Computed values

## BaCu2AsF (R-3m)
DFT-r2SCAN results
ρ_calc: 6.44 g cm⁻³
ΔE vs. competing phases: 62 meV/atom
crystal binding energy relative to isolated atoms: 4.22 eV per atom
DOS at E_F: 0.11 per eV per atom

## Br on the Si face of 3C-SiC(111) at −2.05% strain
DFT-PBEsol results
E_grafting: 0.334 eV per site

## YNi2Ir3 (P6/mmm)
DFT-r2SCAN results
volume per atom: 16 Å3/atom

## U3Fe4Ge4 (Immm)
DFT-r2SCAN results
volume per atom: 18 Å3/atom

## aluminum–calcium alloy (Ca content: 0.15%, grain size: 200 nm, boundary type: Σ5(310))
PBE saddle and defect formation energies results
solvent diffusion activation energy in the segregant-covered boundary: 0.984 eV

## trigonal ThCu2P2 (#164)
DFT-r2SCAN results
volume per atom: 18 Å3/atom
measured: volume = 18.18 Å³/atom (diffraction)

## rhombohedral Ru2Pd3 (#166), (0001) facet
learned potential, on a structure that it relaxed and DFT didn't results
E_ads(O) from an ML potential on its own relaxed geometry without DFT relaxation: 1.68 eV
adsorption energy of OOH predicted by a machine-learned interatomic potential on its own optimized structure, with no DFT optimization: 3.93 eV
MLIP-predicted ΔE_O* − ΔE_OOH* on a structure relaxed with the MLIP only: -2.25 eV

## ⅓ CF3 + ⅓ CH3 + ⅓ CN on Ge(111)
DFT-HSE06 results
E_vac − E_VBM: 6.53 eV

## orthorhombic LaNi2Al3 (#63)
DFT-r2SCAN results
volume per atom: 17 Å3/atom
measured: volume = 17.06 Å³/atom (diffraction)

## ZnBeS2 (I-42d)
DFT-r2SCAN results
net magnetization: 0.0 μB per atom

## orthorhombic KLiO2 (#67)
r2SCAN+rVV10 results
volume per atom: 12 Å3/atom

## geikielite (MgTiO3) (R-3)
r2SCAN+rVV10 results
net magnetization: 0.0 μB per atom

## GaSb with 40% AlSb, doped with 10^20.35 cm⁻³ Zn, grown at 695 °C with anion share 0.75 and 10^−4 bar of hydrogen, annealed at 350 °C
HSE (33% exact exchange) defect energies in mass action results
remark: in holes, at the solubility limit
log10 doping limit (cm⁻³): 20.38

## hexagonal Nb5AlSn3 (#193)
DFT-r2SCAN results
net magnetization: 0.0 μB per atom

## CsCuTeS3 (P213)
r2SCAN+rVV10 results
ΔE_f: -0.6 eV per atom

## AlSb with 10^18.6 zinc dopant atoms per cubic centimetre, synthesized at 600 °C with the anion share set to 0.55
HSE (33% exact exchange) defect energies in mass action results
log10 of the hole concentration in cm⁻³: 18.60
decimal logarithm of the compensation charge density in cm⁻³: 13.42
chemical-potential supersaturation: -0.405 eV

## MoSi2-type Zr2Pd (I4/mmm)
DFT-r2SCAN results
volume per atom: 20 Å3/atom
measured: volume = 19.87 Å³/atom (diffraction)

## orthorhombic LuScAl2O6 (#31)
DFT-r2SCAN results
self-trapping energy of the hole polaron: 0.47 eV
energy of the self-trapped hole level above the valence band maximum: 1.59 eV

## H|Ge1Si1|H at +0.5% strain with 7×10¹² holes per cm²
VASP (PBE, rigid bands) results
bandgap Stark shift: 29 meV
V_g: -0.497 V
capacitance equivalent thickness: 1.75 nm

## tetragonal ZnInAlSe4 (#82)
G0W0@r2SCAN results
calculated fundamental band gap from G₀W₀: 2.82 eV

## Si supercell with 3 Si removed and 1 Ge and 1 P inserted (q = −2, structure 274314)
Our DFT code (PBEsol) results
energy relative to the starting structure: -0.28 eV

## hexagonal Y3PdAg2In3 (#189), (11-21) facet
PET-MAD, on structures that it relaxed and DFT didn't results
remark: on the YAg side of (11−21), with the saddle 0.17 eV below the gas
activation energy for dissociative chemisorption of N2(g) (ML potential energies and geometries): 0.00 eV

## InAs at +1.7% strain
HSE with spin-orbit coupling, exact exchange interpolated by composition results
intervalley separation from Γ to the lowest X or L valley: 1.21 eV

## orthorhombic ScTcSi (#62)
DFT-r2SCAN results
volume per atom: 16 Å3/atom

## cubic CsRbH2 (#225)
r2SCAN+rVV10 results
ΔE_f: -0.3 eV per atom

## monoclinic NaVO3·H2O (#4)
DFT-r2SCAN results
calculated E_gap: 3.4 eV

## KAg3S2 (C2/m)
DFT-r2SCAN results
net magnetization: 0.0 μB per atom

## tetragonal Hf2NiGa8 (#123)
DFT-r2SCAN results
ΔE_f: -0.4 eV per atom

## NdRuSi (P4/nmm)
DFT-r2SCAN results
ΔE_f: -0.8 eV per atom

## NaCaSb (F-43m)
r2SCAN+rVV10 results
net magnetization: 0.0 μB per atom

## triclinic Ca(PF6)F (#2)
PBEsol ΔSCF results
Stokes shift energy of trivalent cerium: 0.23 eV

## Ba4Sb2Te (I-42d)
r2SCAN+rVV10 results
net magnetization: 0.0 μB per atom